Within revPBE, orthorhombic ZnGeN2 (Pna21) is found to have a theoretical bandgap of 1.6 eV. When ZnGeN2 (Pna21) is measured, the band gap is 3.3 eV (approximate value).
Within B3LYP, sulvanite Cu3VS4 (P-43m) is found to have a theoretical bandgap of 2.4 eV. Experimentally, it has an optical gap of 1.3 eV (at an unstated temperature, by infrared absorption).
KAsSe₂ (Cc) (structure relaxed with r2SCAN+rVV10) was studied in r2SCANh, where its theoretical bandgap equals 2.3 eV.
Within DD-RSH-CAM with spin-orbit coupling, stannite copper zinc germanium selenide (geometry optimized with HSE06) is found to have a theoretical bandgap of 1.1 eV. In the lab, Cu2ZnGeSe4 (I-4) shows a band gap of 1.38 eV (powder, diffuse reflectance).